Calculated properties

| Crystal | Symmetry | System | Theory | Remark | Result | lab value |
|---|---|---|---|---|---|---|
| SnCu3 | Pmmn, orthorhombic | at 3 GPa | MACE-MPA-0 (machine-learned potential) | - | volume 14.1 Å³/atom | SnCu3 (Pmmn) at ambient pressure: volume 14.05 Å³/atom (diffraction) |
| Na4HgAs2 | R-3m | on the lattice of Na4HgP2 | WC | - | theoretical band gap 0.70 eV | - |
| CrB-type YGe | Cmcm | - | PET-MAD-S 1.6 (machine-learned potential) | - | energy of formation -0.99 eV/atom | - |
| VMoTe2Se2 | P3m1, trigonal | +1% biaxial strain in the (0001) plane | LDA | - | volume 22.0 Å³/atom | - |
| In2ClBr | Amm2 | - | r2SCAN | doubtful: it includes the strain energy of another functional's geometry | energy of formation -0.89 eV/atom | - |
| GeSb2Te4 | - | sheet, +1.5% biaxial strain in its plane | PET-OMAD-S (machine-learned potential) | - | energy relative to the unstrained cell 2.393 meV/atom; mean in-plane stress, positive in tension 1.130 N/m | - |
| NaLaHf2O6 | P4/mmm | - | PBEsol | doubtful | mean electron mass 0.50 m_e | - |
| AlSc2YN4 | P2/m, monoclinic | - | r2SCAN | - | volume 11.6 Å³/atom | - |
| TlNa2AgO2 | I4mm | - | PBEsol | - | theoretical smallest direct gap 1.157 eV | - |
| ReWSe4 | - | free-standing 2D crystal | r2SCAN | - | work function 4.87 eV | - |
| cubic boron nitride | - | +2% biaxial strain in the (001) plane | GFN1-xTB (tight binding) | - | lowest optical phonon at the zone centre (negative if imaginary) 966.1 cm⁻¹ | - |
| V2TiRuO8 | Imm2, orthorhombic | - | r2SCAN+D3(BJ)-ATM | - | energy of formation -2.42 eV/atom | - |
| ordered In0.5Ga0.5AlO3 | R3, rhombohedral | +0.8% biaxial strain in the (0001) plane | PET-OMat-S (machine-learned potential) | - | energy relative to the unstrained cell 1.768 meV/atom; mean in-plane stress, positive in tension 3.460 GPa | - |
| PtPd2NiGe4 | Pm | +0.5% biaxial strain in the (001) plane | PET-OMat-S (machine-learned potential) | - | energy relative to the unstrained cell 0.420 meV/atom; mean in-plane stress, positive in tension 0.838 GPa | - |
| VTiO3 | R3c, rhombohedral | +1% biaxial strain in the (10-10) plane | PET-OMat-S+D3(BJ) (machine-learned potential) | - | energy relative to the unstrained cell 1.555 meV/atom; mean in-plane stress, positive in tension 2.430 GPa | - |
| GeCO4 | Cc, monoclinic | - | PBE | - | theoretical smallest direct gap 3.645 eV | - |